Simulation summary

Compound, Symmetry, System, Method, Remark, Volume [Å³/atom], expt.
NaCl-type MgTe, -, at 1 gigapascals, DFT-r2SCAN, -, 26, MgTe (P63mc) at ambient pressure: volume = 32.42 Å³/atom (diffraction)
S, No. 67, at 1 gigapascals, r2SCAN+D3(BJ), -, 23, "S (Fddd) at ambient pressure: volume = 26.15 Å³/atom (293 K, diffraction)"
Li2CdSnTe4, No. 82, -, PET-MAD-S 1.6+D3(BJ) (machine-learned potential), -, 32, -
VFe4AlPb2, R-3m, -, PET-OMat-S (machine-learned potential), -, 14, -
Ag2PbSeTe2, No. 36, -, DFT-r2SCAN, -, 33, -
HfO2, No. 137, -, DFT-PBEsol, -, 11, HfO2 (P21/c): volume = 11.53 Å³/atom (diffraction)
BaBi2Te4, No. 166, -, r2SCAN+rVV10, -, 37, -
ordered Mg0.5Zn0.5S0.5Se0.5, No. 25, -, DFT-PBEsol, -, 22, -
ordered AlP0.5Sb0.5, No. 156, at 4 gigapascals, PET-MAD-S 1.6 (machine-learned potential), -, 23, -
W5AlN6, No. 156, -, rMS-RPBEl, -, 12, -
Cs2SrRuO6, No. 225, -, HSEsol, -, 16, -
BaOsAsO6, No. 149, -, MACE-MPA-0 (machine-learned potential), not the ground state, 15, -
ZrSe2, No. 186, -, DFT (LDA), -, 24, -
Mn3Si, P4/mmm, -, DFT (LDA), -, 10, Mn3Si (Fm-3m): volume = 11.71 Å³/atom (diffraction)
NaBeAs, No. 194, -, BEEF-vdW, -, 19, volume = 18.85 Å³/atom (diffraction)
Cd3SnS4, No. 123, -, DFT-PBEsol, -, 21, -
LaAuNiZn, No. 160, -, DFT-PBEsol, -, 20, -
K3LaBr6, No. 12, -, DFT-r2SCAN, -, 40, -
MgZnSi, No. 216, -, DFT-PBEsol, -, 18, -
W2Nb, No. 63, "(100) biaxial strain, ε = +1.2%", DFT-HSE06, -, 17, -
PdRuF6, R-3, -, SevenNet-0 (machine-learned potential), -, 14, -
ordered Zn0.5Cd0.25Hg0.25S0.75Se0.25, No. 38, "(100) biaxial strain, ε = +2.25%", DFT-r2SCAN, -, 24, -
Al3NP2, No. 115, -, r2SCANh, -, 16, -
VAu, P4/nmm, at 16 GPa, DFT-HSE06, -, 14, -